Simulation summary

cubic AlPtCoMn (space group F-43m) / WC / cell volume per atom 12.9 Å³ per atom
tetragonal Ru5NiCo2 (space group I4/mmm) / SevenNet-0 (machine-learned potential) / cell volume per atom 12.7 Å³ per atom
rhombohedral Ru3NbSi4 (space group R3) / BEEF-vdW / cell volume per atom 13.9 Å³ per atom
orthorhombic Bi2CdSr2 (space group Cmc21) / HSE06 / cell volume per atom 35.8 Å³ per atom
tetragonal PtTa (space group P4/nmm), biaxially strained by +3% in the (100) plane / PBEsol / cell volume per atom 16.7 Å³ per atom
cubic CdPt4Ba (space group F-43m), biaxially strained by +2% in the (001) plane / AM05 / cell volume per atom 19.3 Å³ per atom
hexagonal LiKRbP (space group P63mc) / PET-OMat-S (machine-learned potential) / cell volume per atom 33.4 Å³ per atom
trigonal Ca2NH (space group P-3m1) / SCAN+rVV10 / cell volume per atom 16.0 Å³ per atom [expt.: Ca2NH (Fd-3m): volume = 16.28 Å³/atom (293 K, diffraction)]
α-B (space group R-3m), at 5 GPa / LDA / cell volume per atom 6.9 Å³ per atom [expt.: B (R-3m) at ambient pressure: volume = 7.32 Å³/atom (diffraction)]
tetragonal SnZr2 (space group P4/nmm) / PBEsol / cell volume per atom 22.2 Å³ per atom
kesterite-type ZnCu2GeTe4 / HSE06 / cell volume per atom 27.5 Å³ per atom
cubic BiCs2Rb (space group Fm-3m) / PBEsol / cell volume per atom 48.3 Å³ per atom
InAlPAs (space group Pmm2) / PBEsol / cell volume per atom 24.0 Å³ per atom
orthorhombic PtRuW2 (space group Cmmm) / SOGGA11 / cell volume per atom 15.1 Å³ per atom
cubic Cu2CaSr (space group Fm-3m) / PBEsol / cell volume per atom 23.3 Å³ per atom
Mn2AuGe (space group P4/mmm) / PBEsol / cell volume per atom 13.8 Å³ per atom